DFT results

Formula, Space group, System, Theory, Remark, Result, expt.
Mg3CdTeS3, R3m, "ε_[11-20] = +0.5%, uniaxial", r2SCAN meta-GGA, -, lattice constant a 8.365 Å; lattice constant c 10.17 Å; density 3.295 g/cm³; mean distance to the nearest neighbour 2.524 Å; shortest distance from Mg to its first shell of neighbours 2.481 Å; longest distance from Mg to its first shell of neighbours 2.718 Å, -
Li2MgCdP2, P-4m2, -, r2SCAN meta-GGA, -, lattice constant a 4.270 Å; lattice constant c 6.025 Å; density 3.213 g/cm³; mean distance to the nearest neighbour 2.603 Å, -
Pd3PtAg2S6, P-3m1, -, HSE06 hybrid DFT, -, lattice constant a 6.995 Å; lattice constant c 5.344 Å; density 6.764 g/cm³; mean distance to the nearest neighbour 2.418 Å; shortest distance from S to its first shell of neighbours 2.320 Å; longest distance from S to its first shell of neighbours 2.397 Å, -
GeSiC, P3m1, -, r2SCAN meta-GGA, -, lattice constant a 3.346 Å; lattice constant c 8.673 Å; density 4.453 g/cm³; mean distance to the nearest neighbour 1.967 Å; shortest distance from Ge to its first shell of neighbours 1.977 Å; longest distance from Ge to its first shell of neighbours 2.041 Å, -
In3Ga5P2As6, R3m, -, r2SCAN meta-GGA, -, lattice constant a 4.084 Å; lattice constant c 80.46 Å; density 5.164 g/cm³; mean distance to the nearest neighbour 2.471 Å; shortest distance from P to its first shell of neighbours 2.368 Å; longest distance from P to its first shell of neighbours 2.555 Å, -
SiS2, Pna21, -, HSE06 hybrid DFT, -, lattice constant a 5.895 Å; lattice constant b 7.877 Å; lattice constant c 5.799 Å; density 2.275 g/cm³; mean distance to the nearest neighbour 2.127 Å; shortest distance from S to its first shell of neighbours 2.126 Å, SiS2 (Ibam): density 2 g/cm³
IrSnTe, P21/c, "(001) biaxial strain, ε = -1.5%", r2SCAN meta-GGA, -, lattice constant a 6.601 Å; lattice constant b 6.507 Å; lattice constant c 6.780 Å; density 10.93 g/cm³; mean distance to the nearest neighbour 2.616 Å; shortest distance from Te to its first shell of neighbours 2.595 Å, -
V9Ti2Re, Cmmm, +3% biaxial strain in the (010) plane, r2SCAN meta-GGA, -, lattice constant a 4.379 Å; lattice constant b 12.49 Å; lattice constant c 6.216 Å; density 7.232 g/cm³; mean distance to the nearest neighbour 2.538 Å; shortest distance from V to its first shell of neighbours 2.469 Å, -
PbSi4C, Imm2, "ε_[010] = -2.4%, uniaxial", r2SCAN meta-GGA, "doubtful: the k-mesh, or the interpolation on it, may be too coarse", lattice constant a 3.473 Å; lattice constant c 17.32 Å; shortest distance from C to its first shell of neighbours 1.965 Å; longest distance from C to its first shell of neighbours 1.965 Å, -
wolframite-type MgWO4, P2/c, "(001) biaxial strain, ε = +0.8%", r2SCAN meta-GGA, -, lattice constant a 4.722 Å; lattice constant b 5.732 Å; lattice constant c 4.897 Å; density 6.820 g/cm³; mean distance to the nearest neighbour 1.873 Å; shortest distance from Mg to its first shell of neighbours 2.064 Å, "MgWO4 (P2/c): a = 4.689, b = 5.675, c = 4.929 Å (on the paper's own axes); unstrained MgWO4 (P2/c): density 6841 kg/m³"
Ti2PtNiGe2, R3m, "ε_[0001] = +2%, uniaxial", r2SCAN meta-GGA, -, lattice constant a 4.071 Å; lattice constant c 20.51 Å; density 8.373 g/cm³; mean distance to the nearest neighbour 2.471 Å; shortest distance from Ni to its first shell of neighbours 2.440 Å; longest distance from Ni to its first shell of neighbours 2.486 Å, -
hexagonal Sb2Te, P-3m1, +1% biaxial strain in the (0001) plane, r2SCAN+D3(BJ), -, lattice constant a 4.350 Å; lattice constant c 17.53 Å; density 6.434 g/cm³; mean distance to the nearest neighbour 2.992 Å; shortest distance from Te to its first shell of neighbours 3.014 Å; longest distance from Te to its first shell of neighbours 3.173 Å, "unstrained Sb2Te (P-3m1): a = 4.272, c = 17.633 Å"
Zr2TiCu, P4/mmm, -, r2SCAN meta-GGA, -, lattice constant a 3.098 Å; lattice constant c 7.806 Å; density 6.515 g/cm³; mean distance to the nearest neighbour 2.893 Å; shortest distance from Cu to its first shell of neighbours 2.852 Å; longest distance from Cu to its first shell of neighbours 3.098 Å, -
Fe, Fm-3m, at 7.5 GPa, r2SCAN meta-GGA, doubtful, lattice constant a 3.386 Å; density 9.551 g/cm³; mean distance to the nearest neighbour 2.395 Å; shortest distance from Fe to its first shell of neighbours 2.395 Å; longest distance from Fe to its first shell of neighbours 2.395 Å; change in volume -2.239 %, "Fe (cubic) at ambient pressure: density 7.87 g/cm³; Fe (γ, fcc, Fm-3m) at ambient pressure: a = 3.59 Å"
IrPdCuGa, F-43m, -, r2SCAN meta-GGA, -, lattice constant a 5.995 Å; density 13.32 g/cm³; mean distance to the nearest neighbour 2.596 Å, -
cubic Laves phase SrPd2, Fd-3m, -, r2SCAN meta-GGA, -, lattice constant a 7.857 Å; density 8.229 g/cm³; mean distance to the nearest neighbour 2.938 Å, "a = 7.826 Å (C15 Cu2Mg type), density 8.474 g/cm³ (Cu2Mg type (C15))"
Sc2InGaN4, P2/m, -, r2SCAN meta-GGA, -, lattice constant a 5.416 Å; lattice constant b 3.201 Å; lattice constant c 5.538 Å; density 6.072 g/cm³; mean distance to the nearest neighbour 2.223 Å; β of the conventional cell 109.7 °, -
barytocalcite BaCaC2O6, -, -, HSE06 hybrid DFT, -, lattice constant a 6.565 Å; lattice constant b 5.240 Å; lattice constant c 8.177 Å; density 3.647 g/cm³; mean distance to the nearest neighbour 1.526 Å; β of the conventional cell 105.7 °, "a = 6.55, b = 5.244, c = 8.109 Å (barytocalcite, monoclinic, single crystal, 293 K, single-crystal XRD, on the paper's own axes), density 3.66 g/cm³ (barytocalcite, measured specific gravity, natural mineral)"
Cs4ZnP2, R-3m, +1.6% biaxial strain in the (0001) plane, r2SCAN meta-GGA, -, lattice constant a 6.274 Å; lattice constant c 27.30 Å; density 3.528 g/cm³; mean distance to the nearest neighbour 3.019 Å; shortest distance from Cs to its first shell of neighbours 3.513 Å; longest distance from Cs to its first shell of neighbours 3.816 Å, -
LiSbS, P21/m, -, r2SCAN meta-GGA, -, lattice constant a 4.513 Å; lattice constant b 4.394 Å; lattice constant c 7.103 Å; density 3.791 g/cm³; mean distance to the nearest neighbour 2.444 Å; β of the conventional cell 90.90 °, -
CoNi2Ga3, P4/mmm, P = 8 GPa, r2SCAN meta-GGA, -, lattice constant a 2.780 Å; lattice constant c 8.799 Å; density 9.417 g/cm³; mean distance to the nearest neighbour 2.448 Å; shortest distance from Co to its first shell of neighbours 2.442 Å; longest distance from Co to its first shell of neighbours 2.442 Å, -
HfTa2Cu, P4/mmm, -, r2SCAN meta-GGA, -, lattice constant a 2.869 Å; lattice constant c 8.441 Å; density 14.44 g/cm³; mean distance to the nearest neighbour 2.780 Å; mean distance from Ta to its 13 nearest neighbours 2.973 Å, -
Na2ThP2, P-3m1, +4.5% uniaxial strain along [0001], r2SCAN meta-GGA, -, lattice constant a 4.353 Å; lattice constant c 7.710 Å; density 4.462 g/cm³; mean distance to the nearest neighbour 2.861 Å; shortest distance from P to its first shell of neighbours 2.836 Å; longest distance from P to its first shell of neighbours 3.279 Å, -
Pt, I4/mmm, -, r2SCAN meta-GGA, -, lattice constant a 3.380 Å; lattice constant c 2.716 Å; density 20.89 g/cm³; mean distance to the nearest neighbour 2.716 Å, "Pt (cubic, Fm-3m): density 21.45 g/cm³ (293 K)"